DFT results

formula, symmetry, case, lab value, functional, remark, result
lanthanum cobalt indium boride LaCo₂In₂B, #123, -, -, HSE06, doubtful; without LO-TO splitting, maximum zone-center phonon frequency (no LO-TO splitting) 436 cm^-1
YInGaAlN₄, #6, -, -, HSE06, -, Γ-point frequency of the computational cell's topmost phonon branch 727.8 cm^-1; excess enthalpy over a mechanical mixture of Pmm2 YGa₂AlN₄ and Pmm2 YIn₂AlN₄ 1.615 meV atom⁻¹
BaPdS2O6, C2/c, on the lattice of BaPdSe2O6, -, r2SCAN, without LO-TO splitting, maximum zone-center phonon frequency (no LO-TO splitting) 1004 cm^-1
monoclinic InVO4, C2/m, -, InVO4 (Cmcm): volume 13.53 Å³/atom (diffraction), r²SCAN0, -, average volume per atom 13.5 Å³/atom
calcium antimonide CaSb₂, #63, -, "CaSb2 (P21/m): band gap 0 eV (a metal, no gap)", MS2, -, calculated band gap Eg 0.00 eV
full-Heusler LiPd₂Si, -, -, -, HISS, without LO-TO splitting, maximum zone-center phonon frequency (no LO-TO splitting) 442 cm^-1
titanium platinum lead silicide Ti₃Pt₃PbSi₂, #44, -, -, PBEsol, doubtful, static εr 25.2
hafnium niobium arsenide Hf₂NbAs, #123, -, -, PBEsol, without LO-TO splitting, maximum zone-center phonon frequency (no LO-TO splitting) 209 cm^-1
YZn₂Ga₂ intermetallic, #139, -, -, PBEsol, -, average volume per atom 17.6 Å³/atom
Cu, -, +1% strain applied along the [110] axis, -, HSE06, -, mean density of states in a window of roughly ±0.2 eV centred on EF 0.224 states/eV per atom; Fermi-surface average of vF 14.51 10⁵ m/s
CaRhAg intermetallic, #74, -, -, r2SCAN, -, bulk resistivity at room temperature 40.7 uOhm cm
Pd₅Ag₂Cu intermetallic, #139, -, -, HSE06, -, average volume per atom 15.2 Å³/atom